- 3R-NbS2 [R3m]: PBE+D3(BJ) formation energy -1.19 eV atom⁻¹; vs experiment: NbS2 (phase not stated): formation enthalpy -356 kJ/mol (298.15 K)
- Ga6In2Se5S3 [#156], -2.25% biaxial strain parallel to (0001): GLLB-SC theoretical band gap 2.01 eV
- TiZrBa2O6 [#123]: DFT (PBEsol) theoretical band gap 1.86 eV; vs experiment: TiZrBa2O6 (alloy, Pm-3m): band gap 3.3 eV (diffuse reflectance)
- Ba2TiSnO6 [P4/mmm]: r2SCAN meta-GGA (remark: doubtful: it includes the strain energy of another functional's geometry) formation energy -2.98 eV atom⁻¹
- CrTiCa2O6 [#123]: DFT (PBE) formation energy -2.72 eV atom⁻¹
- ZrGeSi2O8 [#35]: DFT (PBEsol) directional harmonic mean hole mass ⟨1/mh*⟩⁻¹ 1.683 mₑ
- Al2Zn3Pt3 [#160]: DFT (PBEsol) cell volume per atom 15.9 Å³ per atom
- Al3ScC3 [#194], uniaxial strain ∥ [0001]: +1%, transverse dimensions constant: DFT (PBEsol) average nearest-neighbour interatomic distance 2.067 Å, shortest center-to-vertex distance in the C coordination polyhedron 1.931 Å, maximum distance from C to its first-shell neighbors 2.061 Å
- Sn4SiGe3 [Pm]: PET-OMat-S (machine-learned potential) cell volume per atom 29.5 Å³ per atom
- wolframite nickel(II) tungstate, +1.5% biaxial strain parallel to (001): DFT (PBE) cell volume per atom 11.1 Å³ per atom; vs experiment: unstrained NiWO4 (P2/c): volume 10.65 Å³/atom (diffraction)
- Sn2NiSb2 [#164], at a pressure of 2 GPa: DFT (PBEsol) near-Fermi-level density of states (DOS, window half-width ≈ 0.2 eV) 0.616 states/eV per atom
- Au3InSn4 [P-3m1]: PET-MAD-S 1.6 (machine-learned potential) cell volume per atom 24.6 Å³ per atom
- RuCoNi2Si8 [Cmmm], +0.75% biaxial strain in the (001) plane: PET-OMat-S (machine-learned potential) energy difference ΔE with respect to the unstrained lattice 0.965 meV atom⁻¹, average in-plane stress (σxx + σyy)/2 (tensile > 0) 1.441 GPa
- CoCrSb4 [#10]: DFT (PBEsol) mass per unit volume 8.109 g/cm³, average nearest-neighbour interatomic distance 2.549 Å, a 5.818 Å, b 3.210 Å, lattice constant c 6.555 Å, β angle of the conventional unit cell 90.16 °
- SnMn2Si [#187]: PET-OMat-S (machine-learned potential) (remark: without LO-TO splitting) highest-frequency Γ mode without LO–TO splitting 356 1/cm
- LiCuO [I4/mmm], +1.12% shear strain between [110] and [001]: rigid-ion Morse (force field) energy difference ΔE with respect to the unstrained lattice -0.018 meV atom⁻¹, shearing stress (τ) -0.044 GPa
- Ti2Ni [#225]: DFT (PBEsol) formation energy 0.06 eV atom⁻¹; vs experiment: Ti2Ni (Fd-3m): formation enthalpy -0.289 eV/atom (298 K)
- CdZn3Se2Te2 [Pm], +2.4% biaxial strain in the (001) plane: DFT (PBEsol) electron effective mass m* 0.06 mₑ
- berndtite (tin(IV) sulfide) [#164], uniaxial strain ∥ [1-100]: +2%, transverse dimensions constant: HSE06 hybrid DFT theoretical band gap 1.83 eV; vs experiment: unstrained SnS2 (hexagonal, P-3m1): band gap 2.22 eV (300 K)
- ZrTi3O8 [C222], -1% uniaxial strain along [001]: DFT (PBE) electron effective mass m* 0.69 mₑ
- CrMo3N4 [#10]: PET-OMat-S (machine-learned potential) modulus of rigidity (Hill average) 204.1 GPa, Hill-averaged Young's modulus 506.7 GPa, ν (Hill average) 0.241, aggregate compressional wave velocity VP 8.380 km/s, polycrystalline transverse sound velocity 4.893 km/s, θD from elastic constants 759.2 K
- Ni3PtGe2Si2 [#6], under uniaxial strain of +0.5% in the [010] direction: DFT (PBEsol) maximum distance from Ge to its first-shell neighbors 2.894 Å, average transverse strain -0.199 %
- SnGe3 [#156]: DFT (PBEsol) cell volume per atom 25.7 Å³ per atom
- InAl7N4P4 [#8], +1% biaxial strain parallel to (010): DFT (PBE) a 11.69 Å, b 6.982 Å, lattice constant c 8.446 Å, mass per unit volume 3.169 g/cm³, average nearest-neighbour interatomic distance 2.063 Å, shortest center-to-vertex distance in the P coordination polyhedron 2.329 Å